Computed values

Within DFT-HSE06, a (112̄0)-cut slab of ScRbS₂ (film thickness ~10 Å) is found to have a calculated Eg of 2.7 eV.
Within DFT-HSE06, the orthorhombic Zn₂Ir₃Y₃Mg(010) surface (Amm2, orthorhombic) (film thickness 6.1 Å) is found to have a WF of 3.1 eV.
A neutral Sr vacancy (site 2 of 3) in Sr7Au3 (P63mc) (40-atom cell) was studied in DFT-PBEsol, where its electronic DOS in a window of about ±0.4 eV centered on the Fermi energy equals 0.773 states/eV per atom.
Neutral boron in an interstitial position in tetragonal CrNbN (P4/nmm, tetragonal) (24-atom supercell, referenced to the pure elements) was studied in DFT-PBEsol, where its defect formation enthalpy ΔHf equals 1.7 eV.
Within DFT-PBEsol, the (10-10) surface of PdNiGe (P-62m) (21.5 Å film) is found to have a WF of 4.7 eV.
Within DFT-HSE06, a sheet of ScGe2Sb3Te8 (Cm) (2 layers) is found to have a calculated Eg of 0.0 eV.
Within HSE03, Li2BeGeSe4 (I-4) is found to have an atomic volume of 22 Å3/atom.
A neutral lead antisite on the selenium site (next to 2 Cd and 4 Sn) in orthorhombic Sn₂CdPbSe₄ (Pmmm, orthorhombic) (32-atom simulation cell) was studied in DFT (LDA), where its calculated energy gap between occupied and unoccupied states equals 0.000 eV.
Within vdW-DF-cx, the tetragonal Ga₂Co₃Fe(101) surface (P4/mmm, tetragonal) (film thickness 5.4 Å) is found to have a WF of 4.0 eV.
A silicon-on-aluminum substitution in hexagonal Al₂Pt₃Zr (P6₃/mmc, hexagonal) (1 of 12 replaced) was studied in DFT (LDA), where its electronic DOS in a window of about ±0.4 eV centered on the Fermi energy equals 0.425 states/eV per atom.
Within DFT-PBEsol, a neutral O vacancy (next to 2 Ge and 1 Sn) in HfSnGe2O8 (C2/m) (36-atom cell, from the pure elements) is found to have a defect formation enthalpy ΔHf of 3.8 eV.
Within DFT-PBEsol, a gold-on-platinum substitution (site 1 of 4) in tetragonal SnZn₂Pt₉ (P4/mmm, tetragonal) (1 of 18 replaced) is found to have an electronic DOS in a window of about ±0.4 eV centered on the Fermi energy of 0.643 states/eV per atom.
Within DFT-r2SCAN, a neutral missing indium atom in cubic InCuNi₄ (F4̄3m, cubic) (24-atom simulation cell) (remark: not the ground state; doubtful) is found to have a mean outward NN displacement Δr around the defect of -0.064 Å and a largest displacement of a host atom of 0.242 Å.
Within DFT-HSE06, hexagonal Pd₂BaGe (P6₃/mmc, hexagonal) (remark: doubtful: it includes the strain energy of another functional's geometry) is found to have an E_form of -0.8 eV per atom.
tetragonal Al₄InZn₃Sr₂ (P4̄m2, tetragonal) was studied in WC, where its electronic DOS in a window of about ±0.4 eV centered on the Fermi energy equals 0.323 states/eV per atom.
orthorhombic Pd₂LuSi (Pnma, orthorhombic) was studied in r2SCAN+D3(BJ)-ATM (remark: doubtful: it includes the strain energy of another functional's geometry), where its E_form equals -1.0 eV per atom.
Within vdW-DF3-opt1, neutral hydrogen in an interstitial position in trigonal CrW₃CN₃ (P3m1, trigonal) (32-atom simulation cell) is found to have an electronic DOS in a window of about ±0.4 eV centered on the Fermi energy of 0.536 states/eV per atom.
Within DFT-HSE06, a neutral Ag vacancy (site 1 of 2) in Ag2MnAlS4 (I-4) (32-atom cell, from the pure elements) (remark: doubtful: it includes the strain energy of another functional's geometry) is found to have a defect formation enthalpy ΔHf of 1.8 eV.
Within r2SCAN+D3(BJ), CsPbCl2Br (P4/mbm) is found to have a calculated Eg of 2.4 eV. Experiment gives CsPbCl2Br (alloy, Pnma) a band gap of 2.88 eV.
Within r2SCAN+SOC, the tetragonal AlPd₄Sc₅(110) surface (P4/mmm, tetragonal) (film thickness 9.3 Å) is found to have a WF of 3.7 eV.
Within RS-DDH, a neutral missing potassium atom in tetragonal KCsS (P4/nmm, tetragonal) (24-atom simulation cell) (remark: doubtful: the run may have ended in a false, metastable or unconverged electronic or spin state) is found to have a calculated energy gap between occupied and unoccupied states of 0.000 eV.
A (100)-oriented surface of orthorhombic NiSeO₃ (nickel selenite) (Pnma, orthorhombic) (film thickness 11.7 Å) was studied in BEEF-vdW (remark: not the ground state; doubtful: it includes the strain energy of another functional's geometry), where its γ_surf equals 0.5 J m⁻².
triclinic NbTaGa₂Sr₂O₁₀ (P1̄, triclinic) was studied in SevenNet-0 (machine-learned potential), where its E_form equals -2.7 eV per atom.
Within BEEF-vdW, Ga substituting for Cu in Pt7Cu (Fm-3m) (1 in 4) is found to have an electronic DOS in a window of about ±0.4 eV centered on the Fermi energy of 1.183 states/eV per atom.